Simulation summary

Cu2InAlTe4 in I-42m by PET-OMAD-S+D3(BJ) (machine-learned potential) => lowest optical phonon at the zone centre (negative if imaginary) 41.86 cm⁻¹, mean lattice thermal conductivity at 300 K 7.633 W/(m K), lattice thermal conductivity across the c axis at 300 K 7.975 W/(m K), lattice thermal conductivity along the c axis at 300 K 6.949 W/(m K), mean lattice thermal conductivity at 300 K with a single isotope of each element 7.758 W/(m K)
AlB2-type TiB2 in P6/mmm by r2SCAN => elastic constant C33 468.1 GPa, elastic constant C44 263.3 GPa, highest zone-centre vibration of the computed cell 893.8 cm⁻¹, Poisson's ratio (Hill average) 0.117, longitudinal speed of sound in a polycrystal 11.70 km/s, transverse speed of sound in a polycrystal 7.702 km/s; vs experiment: C33 440 GPa (single crystal), C44 250 GPa (single crystal), Poisson's ratio 0.11 (ceramic, hot pressed), longitudinal speed of sound 11000 m/s (ceramic, hot-pressed armor-grade), transverse speed of sound 7.53 km/s (polycrystal, 293 K, evaluation of measured elastic moduli)
In5AlNP5 in Cm by PBEsol => volume 22.7 Å³/atom
MgHgSn2As3P in P1 by HSE06 => volume 27.2 Å³/atom
Na2SnF6 in P-31m by v2-sregTM => calculated band gap 5.61 eV
NiAs-type AlAs, -2.4% equibiaxial strain in (0001) by optB88-vdW => volume 18.6 Å³/atom; vs experiment: unstrained AlAs (F-43m): volume 22.67 Å³/atom (diffraction)
AuRhTe2 in R-3m by r2SCAN => elastic constant C33 231.7 GPa, elastic constant C44 8.28 GPa, Poisson's ratio (Hill average) 0.378, longitudinal speed of sound in a polycrystal 3.502 km/s, transverse speed of sound in a polycrystal 1.552 km/s, elastic Debye temperature 173.8 K
tungstenite (WS2) in P63/mmc, -2% equibiaxial strain in (0001) by rev-vdW-DF2 (remark: without LO-TO splitting) => highest zone-center phonon frequency 439 cm-1; vs experiment: unstrained WS2 (P63/mmc): highest zone-centre phonon 438.3 cm⁻¹ (powder, 300 K, infrared reflectance)
LaFeGe3 in I4mm by r2SCAN => lattice constant a 4.340 Å, lattice constant c 9.964 Å, density 7.302 g/cm³, mean distance to the nearest neighbour 2.468 Å, shortest distance from La to its first shell of neighbours 3.125 Å, longest distance from La to its first shell of neighbours 3.492 Å; vs experiment: a = 4.368, c = 9.985 Å (powder X-ray diffraction)
K2ScInO4 in P2/m by PBEsol => static dielectric constant 14.8
Be3CdZn3Se7 in R3m by PET-OMAD-S (machine-learned potential) => volume 20.7 Å³/atom
BaV2O6 in C2/m by DD-PBE0+SOC => calculated band gap 5.65 eV
GaAl3BSb5 in R3m by SevenNet-l3i5 (machine-learned potential) => shear modulus (Hill average) 19.69 GPa, Young's modulus (Hill average) 52.88 GPa, elastic constant C11 80.88 GPa, elastic constant C12 39.44 GPa, elastic constant C13 41.63 GPa, elastic constant C33 100.1 GPa
ScTaIr2 in Cmmm by MACE-MPA-0 (machine-learned potential) => volume 16.4 Å³/atom
SrHg2Al2 in Fmmm by PET-OMAD-S (machine-learned potential) => highest zone-centre vibration of the computed cell 250.8 cm⁻¹
MgYAuCu in F-43m by LAK => calculated band gap 0.00 eV
Sc2N in P63mc, +2.4% biaxial strain in the (11-20) plane by r2SCAN => lowest optical phonon at the zone centre (negative if imaginary) 49.58 cm⁻¹
Rh2CuAl5 in Pm by LDA (remark: doubtful: it includes the strain energy of another functional's geometry) => formation energy -0.56 eV/atom
Y3Mg2Al in P4/mmm, constrained to the Y3Ag2Al lattice by WC => density of states within about 0.2 eV of the Fermi level 0.939 states/eV per atom
Ag3Al in R-3m by LDA => calculated band gap 0.00 eV
Fe2Si in P-3m1, [0001], [11-20] shear strain component = +2.25% by HSE06 => density of states within about 0.2 eV of the Fermi level 0.353 states/eV per atom, spin polarisation near the Fermi level -41.97 %, largest spin moment on one atom 3.095 μB
Hf2Zr2VMoNi2 in I4mm by BEEF-vdW (remark: doubtful) => energy of mixing from HfZrMoNi and HfZrVNi in the P4mm structure 0.942 meV/atom
Ba2Zn4AlGaGe2 in Amm2 by PET-MAD-S 1.6 (machine-learned potential) => lowest optical phonon at the zone centre (negative if imaginary) 44.66 cm⁻¹
MgZnSn2As4 in I-4 by r2SCAN+SOC => volume 26.4 Å³/atom
Zn3PI3 in Pm, under uniaxial strain of -3.6% in the [100] direction by PET-OMat-S (machine-learned potential) => volume 30.4 Å³/atom
NaIn2SbTe2 in I-4m2 by CAM-B3LYP => volume 37.2 Å³/atom
rock-salt InSe in Fm-3m, +1% uniaxial strain along [001] by rev-vdW-DF2 => volume 25.6 Å³/atom
NaKInGaF6 in F-43m, [001], [110] shear strain component = +1.5% by r2SCAN => lowest optical phonon at the zone centre (negative if imaginary) 39.31 cm⁻¹
MnPd2Cu in Fm-3m by PBEsol => density of states within about 0.2 eV of the Fermi level 0.263 states/eV per atom, mean Fermi velocity 6.411 10⁵ m/s, spin polarisation near the Fermi level 8.91 %, largest spin moment on one atom 3.885 μB
Ba3Sc4O9 in R-3 by rigid-ion Morse (force field) (remark: without LO-TO splitting) => highest zone-center phonon frequency 835 cm-1
rocksalt GaTe in Fm-3m, under uniaxial strain of -1% in the [111] direction by HISS+SOC => lowest optical phonon at the zone centre (negative if imaginary) 57.82 cm⁻¹
HfPt2Ni in I4/mmm by r2SCAN => density 17.21 g/cm³, mean distance to the nearest neighbour 2.773 Å, lattice constant a 3.922 Å, lattice constant c 7.870 Å, mean distance from the Hf site to its 12 nearest neighbours 2.776 Å